| Crystal | Symmetry | System | Method | Remark | Result | experiment |
|---|---|---|---|---|---|---|
| orthorhombic LaMoO₃ | Pnma | - | HSE06 | - | calculated band-gap energy 2.59 eV | - |
| monoclinic Mg₃AgSb₃ | P2₁/m | - | r2SCAN+rVV10 | - | calculated band-gap energy 0.00 eV | - |
| Zr9C | P-3m1 | - | r2SCAN | - | net spin moment 0.00 μB per atom | - |
| orthorhombic Ho₂CuO₄ | Cmce | - | r2SCAN | 4f moments left out | net spin moment 0.00 μB per atom | - |
| tetragonal MoRu₄₀Si₃₉ | I4/m | - | r2SCAN | - | bulk modulus B 279 GPa | - |
| Ti2RuSi | Cmc21 | - | r2SCAN | - | calculated band-gap energy 0.00 eV | - |
| LiRhS2 | Fd-3m | - | r2SCANh | - | volume per atom 15.8 Å³/atom | - |
| orthorhombic DyMo₂Fe₁₀(100) | Immm | - | r2SCAN | - | surface energy γ 2.37 J/m^2 | - |
| triclinic CoGeS₄ | P1 | - | r2SCAN+rVV10 | - | volume per atom 18.5 Å³/atom | - |
| tetragonal magnesium indium telluride (MgIn₂Te₄) | I-4 | light: 520, lifetime: 1, gap: G0W0, bands: semilocal | a photovoltaic cell's simulation (drift-diffusion, with G0W0's gap and AMSET on r2SCAN's bands) | - | laser power converter efficiency at a wavelength of 520 nm 59.2 %; V_oc under 520 nm laser irradiation 1.68 V; I_sc per watt of incident laser power at 520 nm 404 mA/W; PV cell fill factor under monochromatic laser light at 520 nm 87 % | - |
| triclinic Zn₅Te₃Se₂ | P1 | - | r2SCAN+rVV10 | - | net spin moment 0.00 μB per atom | - |
| triclinic RbCo₅Ti₅F₃₆ | P-1 | - | r2SCAN+U | - | ρ 2.34 g/cm3; decomposition energy ΔE_d (compound minus competing phases) 26 meV per atom | - |
| LaAl4Si3 | Cmcm | - | r2SCAN | - | ρ 3.58 g/cm3; decomposition energy ΔE_d (compound minus competing phases) 65 meV per atom; atomisation energy per atom 4.26 eV/atom; density of states at the Fermi level 0.35 per eV per atom | - |
| NaBiAlOsO6 | R3 | (20-25) surface | r2SCAN | may be polar | surface energy γ 1.19 J/m^2 | - |
| CoAs2 | Pnnm | - | r2SCAN | - | volume per atom 15.3 Å³/atom | CoAs2 (P21/c): volume = 15.42 Å³/atom (diffraction) |
| orthorhombic MgSi₅ | Pbcm | - | r2SCAN | - | volume per atom 20.6 Å³/atom | - |
| tetragonal Be₄As₂S | P4₂/nmc | - | r2SCAN+rVV10 | - | ρ 3.54 g/cm3; decomposition energy ΔE_d (compound minus competing phases) 36 meV per atom; atomisation energy per atom 3.99 eV/atom | - |
| orthorhombic MnTiTe₂ | Pnnm | - | r2SCAN+rVV10 | - | maximum magnetic moment on an individual atom 4.30 μ_B; J_s 0.00 T; Fermi-level spin polarization magnitude 0.00 %; energy of the lowest non-ferromagnetic order relative to the ferromagnetic state -99 meV per magnetic atom | - |
| orthorhombic Sr₂CaH₆ | Pnma | - | r2SCAN | - | rigidity modulus 28 GPa; Young's modulus 69 GPa | - |
| rhombohedral antimony telluride | - | - | r2SCAN+rVV10 | - | ρ 6.33 g/cm3; decomposition energy ΔE_d (compound minus competing phases) -36 meV per atom; atomisation energy per atom 2.75 eV/atom | density = 6.5 g/cm³ (rhombohedral), cohesive energy = 2.53 eV per atom (heats of formation) |
| Hf2Mn3Fe | R-3m | - | r2SCAN | - | spin-spiral energy gain over the lowest collinear state 0.0 meV per magnetic atom; twist rate of the spin spiral 0 ° per nm; departure from collinearity between the closest mutually rotated neighbouring moments in the spiral 0.00 deg | - |
| monoclinic Li₂CuFeRh₄O₉ | Cm | - | r2SCAN+U | - | maximum magnetic moment on an individual atom 3.95 μ_B; J_s 0.00 T; energy of the lowest non-ferromagnetic order relative to the ferromagnetic state -27 meV per magnetic atom | - |
| trigonal CuPtMo₂S₆ | P-3m1 | - | r2SCAN+rVV10 | the magnetic order is undecided | net spin moment 0.08 μB per atom | - |
| RbSc(CO3)2 | C2/c | - | G0W0 from r2SCAN, before the exciton | - | calculated E_g (G0W0, no excitonic correction) 7.35 eV | - |
| AlTi3N5 | P63/mmc | - | r2SCAN | - | E_form -1.39 eV/atom | - |
| monoclinic Ga₅RuO₄ | P2₁/c | - | r2SCAN | - | E_form -1.45 eV/atom | - |
| orthorhombic FrNdCdPo₃ | Cmcm | - | HSE06 | 4f levels left out | calculated direct gap E_g^dir 1.52 eV | - |
| orthorhombic SnMoN | Pmc2₁ | - | r2SCAN+rVV10 | - | ρ 8.20 g/cm3; decomposition energy ΔE_d (compound minus competing phases) 100 meV per atom; atomisation energy per atom 5.06 eV/atom; density of states at the Fermi level 0.41 per eV per atom | - |
| BaNi2Al | Pmmn | - | r2SCAN | - | ρ 5.50 g/cm3; decomposition energy ΔE_d (compound minus competing phases) 106 meV per atom; atomisation energy per atom 4.01 eV/atom; density of states at the Fermi level 0.43 per eV per atom | - |
| tetragonal magnesium sulfide (MgS) | P4₂/mmc | - | r2SCAN | - | electronic part of the relative permittivity at the r²SCAN level 4.24 | MgS (rock-salt, Fm-3m): electronic permittivity = 5.11 |
| hexagonal La₃Pt₂Au₃Bi | P-62m | - | PBEsol | - | bulk modulus B 95 GPa | - |
| tetragonal Mo₃Mn | P4/mmm | double counting: fixed, bands: r2scan, kelvin: 600 | r2SCAN+DMFT at 600 K with a fixed double counting | - | magnetic-ion share of the DMFT DOS at the gap edge where that share is smaller (0 if gapless or if a wide band sets the gap) 0.00 % | - |